* orthorhombic calcium thallium aluminum oxide (Ca7Tl2AlO2) in Cmmm, (010) surface plane: r²SCAN+rVV10 surface energy γ 0.79 J/m2
* hexagonal cesium molybdenum bromide (Cs3Mo2Br9) in P63/mmc: r²SCAN+U+rVV10 theoretical band gap 3.06 eV
* C16 Zr2Ni: phonons alone in PBEsol, at 300 K electronic mean free path ℓ at T = 300 K 2.2 nm
* CrMnP2 in Pmc21: r²SCAN formation energy from the elements -0.54 eV/atom
* Y6Al3O in Cmc21: r²SCAN (remark: the magnetic order is undecided) net magnetization 0.07 Bohr magnetons per atom
* orthorhombic silver magnesium indium sulfide (AgMg2InS4) in Pmn21, (010) surface plane: r²SCAN surface energy γ 0.54 J/m2
* TcP3 in Pnma: HSE theoretical band gap 0.94 eV
* InAl2N3 in Cmc21: Boltzmann equation in the hybrid HSE06 relative coherence contribution to the lattice thermal conductivity at 300 K (BTE, HSE06) 0.29 %, ratio of κL along the most conductive direction to that along the least conductive at 300 K (Boltzmann transport, HSE06) 1.04, lowest principal lattice thermal conductivity (LTC) at 300 K from an HSE06 phonon BTE calculation 65.69 W/(m·K), mean relative phonon linewidth at 300 K (HSE06) 0.4 %, average lattice thermal conductivity at 300 K from the Boltzmann transport equation (HSE06) 67.41 W/(m·K)
* monoclinic Zn3SeS2 in Cc: r²SCAN lattice thermal conductivity along the most conductive direction at 300 K (BTE, r2SCAN) 19.27 W/(m·K)
* tetragonal tin telluride (Sn3Te) in P4/mmm: r²SCAN+rVV10, for the best-conducting or the mean polarisation ħω_p of the lowest plasmon (most conductive polarisation or polarisation average) 14.58 eV
* Li2Ta4O11 in R-3c, (10-14) surface: r²SCAN surface energy γ 1.10 J/m2
* orthorhombic potassium magnesium telluride (K2MgTe2) in Ibam: HSE theoretical band gap 3.17 eV
* orthorhombic potassium arsenide (KAs) in P212121: derived from AMSET without the carriers' screening of phonons (r²SCAN's bands fitted to HSE06's, with spin-orbit coupling), and from the phonons' Boltzmann equation (r²SCAN) figure of merit zT at 600 K and optimal hole doping, with κl scaled from its 300 K value 0.32
* rhombohedral cobalt tin fluoride (CoSnF6) in R-3: r²SCAN atomic volume 13.3 Å³/atom; vs lab value: volume = 13.65 Å³/atom (diffraction)
* tetragonal ordered Mg0.25Cd0.25Zn0.5Te in I-4, temperature: 300: Boltzmann equation in r²SCAN+rVV10 Tr(κL)/3 at 300 K from DFT (r2SCAN) and the Boltzmann transport equation 6.76 W/(m·K), vdW-corrected r2SCAN phonon thermal conductivity κph in the direction of poorest heat conduction at 300 K 6.53 W/(m·K), r2SCAN Boltzmann-transport lattice thermal conductivity anisotropy (highest/lowest direction) at 300 K 1.05, average frequency-normalised phonon linewidth at 300 K (Boltzmann transport, r2SCAN) 1.13 %, coherence fraction κC/(κP + κC) at 300 K from r2SCAN BTE calculations 1.10 %
* orthorhombic yttrium zinc silicide (Y4ZnSi3) in Pmm2: r²SCAN atomic volume 22.3 Å³/atom
* orthorhombic cesium yttrium cadmium selenide (CsYCdSe3) in Cmcm: r²SCAN's harmonic phonons band-gap ZPR (fixed lattice, r2SCAN phonons) -118 meV, band gap renormalization at 300 K (fixed lattice, r2SCAN phonons) -265 meV
* tetragonal ordered BeTe0.5S0.5 in I-42d: r²SCAN theoretical band gap 2.62 eV
* NiGeF6 in R-3: r²SCAN theoretical band gap 3.45 eV
* AgCuCdSiTe4 in I-4: r²SCAN formation energy from the elements -0.23 eV/atom
* γ-nitrogen (101) surface: r²SCAN+rVV10 surface energy γ 0.04 J/m2
* orthorhombic calcium niobium oxide (CaNb3O6) in Immm: HSE theoretical minimum direct band gap 0.50 eV
* monoclinic copper gallium sulfide (Cu2GaS3) in Cc, temperature: 300: Boltzmann equation in PET-MAD, on a structure that the potential relaxed and DFT didn't (remark: without scattering by electrons; metallic, and in good metals electrons carry most of the heat; the lattice part leaves out scattering by electrons, so may be too high) average lattice thermal conductivity at 300 K from the Boltzmann transport equation with a machine-learned potential 14.23 W/(m·K), κL along the highest-κL direction (BTE, MLIP, 300 K) 15.84 W/(m·K), lattice contribution to the thermal conductivity at 300 K, minimized over direction (Boltzmann equation, ML interatomic potential) 12.41 W/(m·K), highest-to-lowest directional ratio of lattice thermal conductivity κl at 300 K obtained by solving the BTE with a machine learning potential (MLP) 1.28, Tr(κL)/3 of the isotope-pure crystal at 300 K from the phonon Boltzmann equation with an ML interatomic potential 14.39 W/(m·K), phonon thermal conductivity along a at 300 K from the BTE with MLIP force constants 15.26 W/(m·K)
* orthorhombic Sc3As2S in Immm: Meep, on r²SCAN+rVV10 365 nm extinction ratio as a wire-grid polarizer 25.3 dB, TM transmittance of the wire-grid polarizer at 365 nm 66 %